Computed values

## CaV2O6 (calcium metavanadate) (C2/m), niobium-on-vanadium substitution (Nb_V), 1 of 6 replaced
PBEsol results
a-axis lattice constant: 10.70 Å
cell parameter along the b axis: 3.643 Å
lattice parameter c: 7.232 Å
mean dopant-site bond length (CN = 5): 1.929 Å
lattice volume change on a per-atom basis: 2.458 %

## CsCuNa2O2 (Fmmm)
HSE06 results
a-axis lattice constant: 6.505 Å
cell parameter along the b axis: 6.508 Å
volumetric mass density: 4.224 g cm⁻³
avg. NN distance r_NN: 2.251 Å
average nearest-neighbor distance around Cu (CN = 2): 1.806 Å

## In2P2Sr (R-3m)
r2SCAN results
a-axis lattice constant: 4.127 Å
lattice parameter c: 26.88 Å

## Co2Cu3Zr3 (P-62m)
r2SCAN results
a-axis lattice constant: 6.612 Å
lattice parameter c: 3.290 Å
volumetric mass density: 7.759 g cm⁻³
avg. NN distance r_NN: 2.582 Å
minimum interatomic distance: 2.571 Å

## O5TaV (P4/nmm), germanium-on-vanadium substitution (Ge_V), 1 of 4 replaced
r2SCAN results
a-axis lattice constant: 6.811 Å
lattice parameter c: 3.979 Å
mean dopant-site bond length (CN = 4): 1.740 Å
lattice volume change on a per-atom basis: -0.204 %

## Rh3Se8 (R-3)
r2SCAN results
a-axis lattice constant: 8.566 Å
lattice parameter c: 10.30 Å
observed: a = 8.489, c = 10.199 Å (diffraction)

## Al8Au4CaSi (P4mm)
r2SCAN results
a-axis lattice constant: 4.232 Å
lattice parameter c: 14.49 Å

## PdSrZn (Pnma)
r2SCAN results
a-axis lattice constant: 7.523 Å
cell parameter along the b axis: 4.520 Å
lattice parameter c: 7.845 Å
volumetric mass density: 6.459 g cm⁻³
avg. NN distance r_NN: 2.809 Å
average nearest-neighbor distance around Pd (CN = 4): 2.699 Å

## Nb2S6W (C2/m)
r2SCAN+D3(BJ) results
a-axis lattice constant: 15.53 Å
cell parameter along the b axis: 3.345 Å
lattice parameter c: 7.079 Å
volumetric mass density: 5.381 g cm⁻³
avg. NN distance r_NN: 2.417 Å
interaxial angle β in the conventional cell: 109.4 degrees

## fergusonite gadolinium niobate, silver-on-niobium substitution (Ag_Nb), 1 of 4 replaced
PBEsol results
a-axis lattice constant: 6.932 Å
cell parameter along the b axis: 10.93 Å
lattice parameter c: 5.067 Å
mean dopant-site bond length (CN = 4): 2.000 Å
lattice volume change on a per-atom basis: -0.194 %

## InGa3Al4As8 (Pm)
r2SCAN results
a-axis lattice constant: 6.986 Å
cell parameter along the b axis: 4.041 Å
lattice parameter c: 13.31 Å

## Pd13Te3 (Fd-3m), cadmium-on-palladium substitution (Cd_Pd) (next to 10 Pd and 4 Te), 1 of 26 replaced
r2SCAN results
a-axis lattice constant: 12.85 Å
mean dopant-site bond length (CN = 14): 2.985 Å
lattice volume change on a per-atom basis: 1.556 %

## BLaPt2 (P3212), strontium-on-lanthanum substitution (Sr_La), 1 of 9 replaced
r2SCAN results
a-axis lattice constant: 5.572 Å
lattice parameter c: 7.920 Å
mean dopant-site bond length (CN = 14): 3.160 Å
lattice volume change on a per-atom basis: -0.338 %

## Ca2HfSb4Zr (P2/m), arsenic-on-antimony substitution (As_Sb) (next to 3 Ca, 1 Hf and 2 Zr), 1 of 16 replaced
r2SCAN results
a-axis lattice constant: 7.275 Å
cell parameter along the b axis: 4.202 Å
lattice parameter c: 7.672 Å
mean dopant-site bond length (CN = 6): 2.932 Å
lattice volume change on a per-atom basis: -1.201 %

## F6KRh, (11-20)-oriented film, ≈8-Å-thick layer
PBEsol results
a-axis lattice constant: 4.965 Å
cell parameter along the b axis: 6.523 Å
avg. NN distance r_NN: 1.977 Å
vertical distance between the top and bottom atoms: 6.587 Å

## Nb6S8Sn (P-3), chlorine-on-sulfur substitution (Cl_S) (4-fold site), 1 of 24 replaced
PBEsol results
a-axis lattice constant: 9.487 Å
lattice parameter c: 3.349 Å
mean dopant-site bond length (CN = 4): 2.555 Å
lattice volume change on a per-atom basis: 0.273 %